Simulation summary

1. MgZn3Se4 in P-43m: r2SCAN+rVV10 net spin moment 0.0 μB per atom
2. NaHSe in Cc, No. 9: r²SCAN K0 12 GPa
3. LiLu5Se8 in Cm: r2SCAN+rVV10 ρ 7.12 g/cm^3, cohesive energy per atom 5.30 eV atom⁻¹
4. LiNbVF6 in P42nm: r²SCAN maximum local moment m_max 1.92 μ_B, magnetization 0.00 T, energy advantage of parallel spin alignment over the best alternative arrangement -53 meV per magnetic atom
5. LiGdSn2 in Cmcm, No. 63: r²SCAN net spin moment 0.0 μB per atom
6. Rb2MnI6 in I4/m, No. 87: r2SCAN+rVV10 net spin moment 0.3 μB per atom
7. FeCl2F in Cc, No. 9: r2SCAN+U+rVV10 V/N 18 Å³/atom
8. K2CoCl6 in Fm-3m, No. 225: r2SCAN+U+rVV10 ρ 2.76 g/cm^3, total DOS at the Fermi energy 0.732 per eV per atom
9. Co2Ge3Se4S4 in I-4, No. 82: a study of an altermagnet's splitting in HSE06 (with r2SCAN's k-mesh correction) average altermagnetic spin splitting (HSE06) 0.112 eV
10. Yb2InSi2 in P4/mbm, No. 127: r²SCAN K0 66 GPa
11. CsTl2BiBr6 in P21/c, No. 14: r2SCAN+rVV10 V/N 38 Å³/atom
12. Na2NiGaF7 in Imma: r2SCAN+U enthalpy of formation -2.8 eV atom⁻¹
13. LuOI in P4/nmm: optB86b-vdW V/N 23 Å³/atom [experimental value: volume = 22.80 Å³/atom (293 K, diffraction)]
14. Nb2W5Co6 in R3m, No. 160: r²SCAN shear modulus 151 GPa, E 385 GPa
15. PbPtF6 in R-3m, No. 166: HSE06 calculated minimum vertical gap between the valence and conduction bands 4.38 eV, ρ 7.66 g/cm^3, E_compound − E_competing phases 21 meV per atom [experimental value: density = 7.98 g/cm³ (BaGeF6 type, powder)]
16. Hg4I7Br in Pmm2, No. 25: r2SCAN with spin-orbit coupling r²SCAN single-axis weight of the spin polarisation at the bottom of the conduction band 61 %, valley splitting Δv of the valence band edge at the r²SCAN level 0.000 meV
17. EuIrAs in I41md, No. 109: r²SCAN K0 108 GPa
18. Cs2Sc5SbS10 in Pm: r2SCAN+rVV10 net spin moment 0.0 μB per atom
19. ScGeBO5 in C2/c: r²SCAN calculated energy gap 4.7 eV
20. Mn3Ni2Ga in Pmmm, No. 47: r²SCAN V/N 13 Å³/atom
21. HfBeGa in P63/mmc: r²SCAN enthalpy of formation -0.5 eV atom⁻¹
22. LuFe2Ga8 in I4/mmm, No. 139: r²SCAN maximum local moment m_max 2.59 μ_B, magnetization 0.00 T, absolute DOS spin polarization at EF 0.0 %, energy advantage of parallel spin alignment over the best alternative arrangement -43.6 meV per magnetic atom
23. ZrTaN3 in Pnma: r²SCAN ρ 9.05 g/cm^3, cohesive energy per atom 7.10 eV atom⁻¹
24. Tl3Hg2F7 in I4/mmm, No. 139: r²SCAN V/N 19 Å³/atom